Calculated properties

At the HSE06 hybrid DFT level, AuS2I (Pnnm) shows a theoretical band gap of 0.8 eV. According to r2SCAN meta-GGA, Cs2CuAs (Cmcm) has a volume of 35 Å³ per atom. At the DFT (PBE) level, K3Cu8Se6 (C2/m) shows a formation energy of -0.5 eV per atom. According to DFT (PBE), Zr3V2Ir15 (P4/mmm) has a formation energy of -0.6 eV per atom. Experiment gives AlPO4 (berlinite, hexagonal, P3121) a formation enthalpy of -1734 kJ/mol (298 K). According to r²SCAN+U, aluminium phosphate (P63mc) has a formation energy of -2.9 eV per atom. According to PBEsol, at 300 K with vibrations, CsGaH4 (Pnma) has a volume at 300 K with vibrations by PBEsol of 19.79 Å³ per atom. According to r2SCAN meta-GGA, Mo3As2 (P4/m) has a formation energy of -0.1 eV per atom. As measured, BaBrF (P4/nmm) has a volume of 25.20 Å³/atom (diffraction). At the PBE0 level, PbFCl-type barium fluorobromide shows a volume of 26 Å³ per atom. According to r2SCAN meta-GGA, PdPb7Bi2 (I-4) has a density of 10.61 g/cm³, an energy above competing phases of 23 meV/atom, a cohesive energy of 2.89 eV/atom and a states at Fermi level of 0.40 per eV per atom. At the r2SCAN meta-GGA level, YNiPdSn (F-43m) shows a formation energy of -0.6 eV per atom. Experiment gives NbAl3 (DO22, I4/mmm) a density of 4.5 g/cm³ (approximate). At the r2SCAN meta-GGA level, D022 niobium trialuminide (I4/mmm) shows a density of 4.58 g/cm³, an energy above competing phases of -79 meV/atom, a cohesive energy of 4.78 eV/atom and a states at Fermi level of 0.13 per eV per atom. At the r²SCAN+rVV10 level, Cs2V4O11 (Pmm2) shows a magnetic moment of 0.0 μB per atom. At the r2SCAN meta-GGA level, Sr2PtH4 (I4/mmm) shows a density of 6.05 g/cm³, an energy above competing phases of 3 meV/atom and a cohesive energy of 3.36 eV/atom. According to r2SCAN meta-GGA, ordered Cs0.75Li0.25Sn (Cmcm) has a density of 4.17 g/cm³ and a cohesive energy of 2.42 eV/atom. According to r2SCAN meta-GGA, RbBiP2O7 (P1) has an electronic permittivity by r2SCAN of 2.85. At the LDA against the same mixture level, Be4ReN5 (Cc) (compare: mixture) shows an energy in LDA above the mixture of its competing phases of 30 meV per atom. At the a test of r²SCAN+U's magnetic order (no splitting calculated) level, LiCoVO4 (Imma) shows a mean altermagnetic splitting in HSE06 of 0.000 eV. At the r2SCAN meta-GGA level, Y2Pt2Sn (P4/mbm) shows a volume of 22 Å³ per atom. According to r2SCAN meta-GGA, LiGaSiO4 (C2221) has a magnetic moment of 0.0 μB per atom. At the DFT (PBEsol) level, Sr2ZrNbO6 (P21/c) shows a magnetic moment of 0.0 μB per atom. According to HSE06 hybrid DFT, MnV2O5 (P-1) has a band gap by HSE06 of 0.98 eV. According to HSE06 hybrid DFT, TlBr2 (I-42m) has a theoretical least direct gap of 2.87 eV. At the r2SCAN meta-GGA level, (SCl2)(POCl3) (P21/m) shows a magnetic moment of 0.0 μB per atom. At the r²SCAN+rVV10 level, CsRbO (C2/m) shows a volume of 30 Å³ per atom. According to DFT (PBE), Rb2LiDyBr6 (Fm-3m) has a density of 3.99 g/cm³ and an energy above competing phases of 5 meV/atom. At the r2SCAN meta-GGA level, Sr2TaMoO6 (P4/mbm) shows a theoretical band gap of 0.0 eV. At the r2SCAN meta-GGA level, ScFe2Si2 (I4/mmm) shows a shear modulus of 62 GPa and a Young's modulus of 162 GPa. According to DFT (PBE), LiMn3Fe3P4 (P-6m2) has a magnetic moment of 0.8 μB per atom. According to r2SCAN meta-GGA, RbEuHf2O6 (P-31m) has a volume of 20 Å³ per atom. As measured, CsCdBr3 (P63/mmc) has an optical gap of 4.1 eV (experimental value quoted from earlier work). At the DD-r²SCANH with spin-orbit coupling level, cubic perovskite CsCdBr3 (Pm-3m) shows a theoretical band gap of 3.0 eV. At the r²SCAN+U level, AgMnF3 (Fddd) (remark: the magnetic order is undecided) shows a largest atomic moment of 4.26 μB, a magnetisation of 0.72 T and a lead of parallel spins over the best other order of 0.0 meV per magnetic atom. In experiments on BeCO3 (phase not stated), the formation enthalpy is -234.6 kcal/mol (298 K). At the r²SCAN0 level, beryllium carbonate (C2221) shows a formation energy of -1.8 eV per atom.